* sodium tellurate(IV) (P2_1/c, monoclinic), S atom occupying an O lattice site (SO) (site 3 of 3), 1/24 substitution: B3LYP calculated largest spacing between adjacent energy levels near the Fermi level 4.742 eV, calculated HOMO-LUMO energy gap ΔEHL 4.742 eV
* AlAs8Ga7 (P3m1, trigonal), Se atom occupying an As lattice site (SeAs) (site 7 of 8), dopant: Se, 4.17%: TASK calculated largest spacing between adjacent energy levels near the Fermi level 1.222 eV, calculated HOMO-LUMO energy gap ΔEHL 0.000 eV
* CdAl4P4Se (R3m), Sb substituting for Se, 1 in 4: HSE06 (remark: doubtful: a missing or small moment may come from starting with too little spin, or none) calculated largest spacing between adjacent energy levels near the Fermi level 0.979 eV, total spin magnetic moment of the cell 0.000 Bohr magnetons, maximum site-projected spin moment 0.000 Bohr magnetons
* BiBrMnS2 (C2/m, monoclinic): rev-vdW-DF2 (remark: not the ground state) calculated largest spacing between adjacent energy levels near the Fermi level 0.624 eV, calculated HOMO-LUMO energy gap ΔEHL 0.624 eV
* CaS3Sn2 (I4/mmm, tetragonal): r²SCAN+SOC calculated largest spacing between adjacent energy levels near the Fermi level 0.322 eV, calculated HOMO-LUMO energy gap ΔEHL 0.322 eV
* magnesium metagermanate ilmenite, Na atom occupying a Mg lattice site (NaMg), 1/8 substitution: HSE06 calculated largest spacing between adjacent energy levels near the Fermi level 5.429 eV, calculated HOMO-LUMO energy gap ΔEHL 0.000 eV, total spin magnetic moment of the cell 1 Bohr magnetons, maximum site-projected spin moment 0.148 Bohr magnetons [lab value: undoped MgGeO3 (Pbca): optical gap 5.68 eV (polycrystal, 295 K, diffuse reflectance)]
* Mo2S6Sn (P3m1, trigonal): HSE06+D3(BJ) calculated largest spacing between adjacent energy levels near the Fermi level 0.494 eV, calculated HOMO-LUMO energy gap ΔEHL 0.494 eV
* Sb4SSeTe4 (R3m): r²SCAN0 (remark: doubtful) calculated largest spacing between adjacent energy levels near the Fermi level 0.617 eV, calculated HOMO-LUMO energy gap ΔEHL 0.617 eV